DFT results

crystal & space group & experimental value & method & mean atomic volume [A^3/atom] \\
\hline
tetragonal bismuth(III) oxychloride & - & volume = 18.49 Å³/atom (293 K, diffraction) & rev-vdW-DF2 & 18.8 \\
beta-triberyllium dinitride & - & Be3N2 (Ia-3): volume = 6.75 Å³/atom (diffraction) & DFT-HSE06 & 6.7 \\
Nb3MoAs6 & Cm & - & DFT-PBEsol & 18.0 \\
MnMgP & P4/nmm & - & PET-OMat-S (machine-learned potential) & 14.5 \\
Ga$_2$Ag$_2$STe$_3$ & C2 & - & PET-OMAD-S (machine-learned potential) & 27.4 \\
TaAgCu$_2$SSe$_3$ & Cm & - & DFT-r2SCAN & 24.4 \\
GaAlFe$_2$K$_2$H$_{12}$ & C2 & - & DFT-r2SCAN & 10.4 \\
Fe$_5$As & Cmmm & - & DFT-PBEsol & 11.2 \\
Ag$_6$Pd$_2$Mg & C2/m & - & EAM (force field) & 16.9 \\
AuPt$_2$Fe & R-3m & - & DFT-PBEsol & 14.8 \\
BiCu$_3$Te$_4$ & Fmm2 & - & DFT-PBEsol & 27.8 \\
Zn$_6$NiIrBa$_2$ & R-3m & - & PET-OMat-S (machine-learned potential) & 22.3 \\
Al$_3$Ag$_3$Co & R3m & - & DFT-PBEsol & 15.2 \\
Pd$_7$Ti & I4/mmm & - & MACE-MPA-0 (machine-learned potential) & 15.3 \\
Hf5Zr3In2Bi2 & Imm2 & - & DFT-PBEsol & 21.9 \\
V$_5$Nb & P2/m & - & DFT-PBEsol & 13.7 \\